We ran LDA on NbTi3Si4 [Pmmm] and found that its D_calc is 5.115 g cm⁻³, its ⟨d_NN⟩ is 2.571 Å, its unit cell dimension a is 3.524 Å, its b-axis lattice constant is 4.262 Å, its c is 7.540 Å and its average Nb-site bond length (12 nearest neighbors) is 2.743 Å.

We ran PBEsol on MgCdZn2O4 [P1, no. 1] and found that its D_calc is 5.108 g cm⁻³, its ⟨d_NN⟩ is 1.980 Å, its unit cell dimension a is 6.583 Å, its b-axis lattice constant is 6.605 Å and its c is 6.605 Å.

When InSb [Cmcm, no. 63] is calculated with r2SCAN, the D_calc is 6.832 g cm⁻³, the ⟨d_NN⟩ is 2.968 Å, the unit cell dimension a is 6.078 Å, the b-axis lattice constant is 6.166 Å, the c is 18.41 Å and the shortest interatomic distance involving In is 3.019 Å. Measurements on InSb (zincblende, F-43m) find a density of 5780 kg/m³ (298 K).

We ran PBE on rock-salt LaN [Fm-3m, no. 225] and found that its D_calc is 6.796 g cm⁻³, its ⟨d_NN⟩ is 2.653 Å, its unit cell dimension a is 5.307 Å and its average La-site bond length (6 nearest neighbors) is 2.653 Å. Experimentally, it has a density of 6.73 g/cm³ and a = 5.27 Å (diffraction).

When Heusler MnCo2Sb is calculated with PBEsol, the D_calc is 9.386 g cm⁻³, the ⟨d_NN⟩ is 2.567 Å, the unit cell dimension a is 5.929 Å and the average Sb-site bond length (8 nearest neighbors) is 2.567 Å.

We ran r2SCAN on stannite-type Cu2FeGeSe4 and found that its D_calc is 5.483 g cm⁻³, its ⟨d_NN⟩ is 2.404 Å, its unit cell dimension a is 5.608 Å, its c is 11.01 Å and its average Ge-site bond length (4 nearest neighbors) is 2.421 Å. In the lab, it shows a density of 5.47 g/cm³ (tetragonal, calculated from X-ray cell) and a = 5.591 Å (tetragonal).

We ran rev-vdW-DF2 on Pb6C5Ge [P3m1, no. 156] and found that its D_calc is 9.095 g cm⁻³, its ⟨d_NN⟩ is 2.349 Å, its unit cell dimension a is 3.828 Å, its c is 19.79 Å and its mean distance between the Pb site and its first-shell neighbors is 2.329 Å.

When ScB7N8 [Imm2, no. 44] is calculated with r²SCAN+D3(BJ), the D_calc is 2.494 g cm⁻³, the ⟨d_NN⟩ is 1.493 Å, the unit cell dimension a is 2.598 Å, the b-axis lattice constant is 25.57 Å, the c is 4.665 Å and the average Sc-site bond length (3 nearest neighbors) is 1.738 Å.

When ScAlO3 [Cc, no. 9] is calculated with PBE, the D_calc is 2.700 g cm⁻³, the ⟨d_NN⟩ is 1.819 Å, the unit cell dimension a is 9.760 Å, the b-axis lattice constant is 5.995 Å, the c is 5.414 Å and the interaxial angle β in the conventional cell is 111.3 degrees. In the lab, ScAlO3 (perovskite, Pnma) shows a density of 4.28 g/cm³.

When A15 Ta3Si [Pm-3n] (-3% uniaxial strain along [110]) is calculated with PBE, the D_calc is 14.20 g cm⁻³, the ⟨d_NN⟩ is 2.614 Å, the min. Ta–1NN distance is 2.530 Å, the maximum first-shell bond length around tantalum is 3.184 Å and the average transverse strain is 1.108 %. As measured, unstrained Ta3Si (PTi3 type, P42/n) has a density of 14.11 g/cm³.

When rock-salt SnSb [Fm-3m, no. 225] is calculated with PBEsol, the D_calc is 7.091 g cm⁻³, the ⟨d_NN⟩ is 3.042 Å, the unit cell dimension a is 6.084 Å and the average Sb-site bond length (6 nearest neighbors) is 3.042 Å. In experiments on SnSb (Fm-3m), the density is 6.94 g/cm³ (B1) and a = 6.13 Å (NaCl type).

When Cs6Se2ICl [P-6m2] is calculated with r2SCAN, the D_calc is 3.325 g cm⁻³, the ⟨d_NN⟩ is 3.542 Å, the unit cell dimension a is 8.436 Å, the c is 9.058 Å and the average Se-site bond length (6 nearest neighbors) is 3.373 Å.